compound & space group & case & theory & remark & clamped-ion dielectric permittivity ε(∞) & experiment \\
\hline
ZnTe (zinc telluride) & - & - & BLYP & - & 9.67 & electronic permittivity 7.28 (300 K) \\
defect stannite HgIn₂Te₄ & - & - & DFT-PBEsol & - & 12.6 & electronic permittivity 8.57 (defect stannite, single crystal, in the basal plane, 300 K, infrared reflectivity) \\
zinc-blende ZnS & F-43m & on the r2SCAN+rVV10 structure & DFT (r2SCAN) & - & 5.43 & electronic permittivity 5.13 \\
1T-zirconium disulfide & - & - & HSE06+D3 & - & 8.02 & electronic permittivity 9.23 (in the basal plane, infrared reflectivity) \\
BaZnP2O7 & P-1 & - & DFT (r2SCAN) & - & 2.84 & - \\
tetragonal spinel LiZnNbO4 & P4322 & - & DFT (r2SCAN) & - & 4.22 & - \\
BaSi2O5 & Pnma & on the r2SCAN+rVV10 structure & DFT (r2SCAN) & - & 2.65 & - \\
baryte (barium sulfate) & - & - & DFT (r2SCAN) & - & 2.73 & - \\
rock-salt strontium selenide & Fm3̄m, no. 225 & - & HSEsol & - & 4.76 & electronic permittivity 4.8 (rock-salt) \\
alpha-sodium molybdate & - & - & r2SCAN+D3 & - & 2.83 & - \\
cristobalite-type boron phosphate & - & - & B3LYP & - & 2.43 & electronic permittivity 2.7 (tetragonal I-4, single crystal, in the basal plane, 300 K, FTIR reflectivity) \\
orthorhombic InBr (indium(I) bromide) & Cmcm, no. 63 & - & revPBE+D3 & - & 7.73 & electronic permittivity 6.5 \\
tetragonal BaNd₂CuO₅ & P4/mbm, no. 127 & - & DFT (LDA) & - & 5.85 & - \\
InI & Cmcm & - & revPBE & it relaxed far from the starting structure & 3.96 & electronic permittivity 7.7 \\
dolomite CaMg(CO3)2 & R-3 & - & revPBE+D3 & - & 2.75 & - \\
tetragonal CuB₂O₄ (copper metaborate) & I4̄2d, no. 122 & geometry optimized with r2SCAN & DFT-PBEsol & on the structure from r²SCAN & 5.12 & - \\
corundum-type Mg4Ta2O9 & P-3c1 & - & revPBE & - & 3.78 & - \\
rock-salt rubidium fluoride & - & - & DFT (LDA) & - & 2.23 & electronic permittivity 1.926 \\
Ca2Mg5Si8O22(OH)2 & C2/m & on the r2SCAN+D4 structure & DFT (r2SCAN) & - & 2.64 & - \\
monazite-(Nd) (neodymium phosphate) & - & - & DFT (r2SCAN) & - & 3.31 & - \\
hardystonite (Ca₂ZnSi₂O₇) & - & - & PBE+D3 & - & 3.06 & - \\
BGO (bismuth germanate) & - & at the r2SCAN+D4 geometry & DFT (r2SCAN) & - & 4.23 & electronic permittivity 4.335 (cubic eulytite, single crystal, 300 K, IR reflectivity) \\
AlAs (aluminum arsenide) & - & - & HSEsol & - & 8.20 & electronic permittivity 8.16 (sphalerite, extrapolated to high frequency) \\
cubic BeTe (beryllium telluride) & F4̄3m, no. 216 & geometry optimized with r2SCAN & hybrid DFT (HSE06) & on the structure from r²SCAN & 6.78 & electronic permittivity 7 (zinc blende, 298 K, infrared reflection) \\